## wolframite-type MgMoO4 (P2/c), (001) surface, 7.3 Å film
HISS results
ionization potential: 9.04 eV

## triclinic Na3LiWO5 (P-1), (001) facet, 14.1 Å thick film
GAM results
ionization potential: 4.54 eV

## monoclinic Ga4N3As (Cm), (010) facet, 8.4 Å thick film
r2SCAN results
ionization potential: 5.12 eV

## rhombohedral RbNaTlBi (R3m), (11-20) facet, 5.3 Å thick film
TM results
ionization potential: 2.43 eV

## Ba2CaB2S6 (C2/m), (100) surface, 14.9 Å film
MS2 results
ionization potential: 4.48 eV

## orthorhombic cadmium diarsenide (Pna21), (100) facet, 10.3 Å thick film
HISS results
ionization potential: 5.11 eV

## In4Se3S (Pm), sheet, 2 layers
LDA results
remark: doubtful
ionization potential: 5.75 eV

## rhombohedral B5P2AsSb2 (R3m), (11-20) facet, 3.4 Å thick film
PBEsol results
ionization potential: 5.40 eV

## monoclinic Y2OS2 (P21/c), (001) facet, 10.1 Å thick film
PBEsol results
ionization potential: 6.01 eV

## Zn2WO4 (C2/c), (001) surface, 10.8 Å film
HISS results
remark: doubtful: the cells may differ in a second way, such as a distortion that only some of them made, so their differences needn't come from the stated change
ionization potential: 5.58 eV

## monoclinic Ge2STe (P21/m), (110) facet, 9.9 Å thick film
LDA results
ionization potential: 5.17 eV

## monoclinic SrBiO2Cl (P21/m), (010) facet, 4.2 Å thick film
LDA results
ionization potential: 6.18 eV

## K2NaScF6, film, in (100) orientation,, thickness of about 12 Å, with substitution of the outermost F by Cl
r2SCAN results
ionization potential: 7.79 eV

## CoSb2O3Br2, free-standing 2D crystal
HSE06 results
ionization potential: 6.94 eV

## monoclinic Pb5HgTe6 (C2/m), (010) facet, 13.5 Å thick film
HSE06 results
ionization potential: 4.89 eV

## trigonal MgBeZnTe3 (P3m1), (11-20) facet, 6.4 Å thick film
MS0 results
ionization potential: 5.66 eV

## triclinic CsGaCl3 (P-1), (010) facet, 19.9 Å thick film
r2SCAN results
ionization potential: 6.14 eV

## trigonal RaPbTeO6 (P312), (11-20) facet, 8.3 Å thick film
HSE12s results
ionization potential: 8.25 eV

## tetragonal niobium(III) nitride (I41md), (110) facet, 7.1 Å thick film
PBEsol results
ionization potential: 2.82 eV

## tetragonal Rb5Cl4I (I4/mmm), (110) facet, 10.1 Å thick film
WC results
ionization potential: 5.29 eV

## rhombohedral Pb4SnSe4Te (R-3m), (11-20) facet, 8.7 Å thick film
vdW-DF2 results
ionization potential: 4.87 eV

## orthorhombic Ag2ClBr (Fmm2), (010) facet, 11.8 Å thick film
WC results
ionization potential: 5.99 eV

## orthorhombic Ca2CdSb2 (Pnma), (010) facet, 9.2 Å thick film
HSE03 results
ionization potential: 4.25 eV

## Ga2Al2NP3 (Cm), (010) surface, 9.1 Å film
r2SCAN+SOC results
ionization potential: 5.57 eV

## monoclinic Y4N2S2Se (C2/m), (010) facet, 5.7 Å thick film
PBEsol results
ionization potential: 4.09 eV

## monoclinic CuBiO3 (P21/c), (001) facet, 4.2 Å thick film
HISS results
ionization potential: 7.10 eV

## trigonal CsPbTlBr6 (P312), (11-20) facet, 11.3 Å thick film
HSEsol+SOC results
ionization potential: 6.99 eV

## hexagonal K6AsBi (P-6m2), (11-20) facet, 14.9 Å thick film
r2SCAN results
ionization potential: 2.71 eV

## monoclinic SnGeSe2 (P21/c), free-standing 2D crystal, layer number N = 1
r2SCAN results
ionization potential: 4.77 eV

## orthorhombic silver(I) selenate (Fddd), (001) facet, 9.4 Å thick film
r2SCAN+D3(BJ) results
ionization potential: 6.58 eV

## tetragonal tin(II) selenide (I4/mmm), (110) facet, 12.1 Å thick film
r2SCAN results
ionization potential: 4.25 eV
measured: SnSe (orthorhombic (GeS-type, Pnma)): ionisation energy = 4.92 eV ((100) face, XPS secondary cut-off)

## AgSnInSe3 (Cmcm), (010) surface, 13.4 Å film
LDA results
ionization potential: 5.19 eV